Calculated properties

According to r²SCAN+D4, Ge8TeSe7 (P-1) has a K_0 of 25 GPa.

According to DFT-r2SCAN, CaMnO3 (R-3) has a K_0 of 153 GPa. In the lab, CaMnO3 (orthorhombic perovskite, Pnma) shows a bulk modulus of 173.4 GPa (powder, synchrotron XRD in diamond anvil cell).

At the DFT-r2SCAN level, In2Se2S (R3m) shows a K_0 of 26 GPa.

At the DFT-r2SCAN level, Cr2GeO6 (P42/mnm) shows a K_0 of 257 GPa.